Simulation summary

At the GGA-PBE level, YScTa2O8 in P2, #3 (+1% uniaxial strain along [010]) shows a V/N of 12.4 A^3/atom.
According to GGA-PBE, fluorite-type PtAl2 in Fm-3m has a ΔEf of -0.90 eV per atom. When it is measured, the formation enthalpy is -252 kJ/mol (quoted from the de Boer and Pretorius compilations).
At the GGA-PBEsol level, SnPbSi in P3m1 (remark: doubtful: it includes the strain energy of another functional's geometry) shows a ΔEf of 0.30 eV per atom.
According to GGA-PBEsol, ordered Mg0.625Zn0.375S0.5Se0.5 in Cm, #8 has a directionally averaged hole effective mass (harmonic mean) of 0.513 m_e.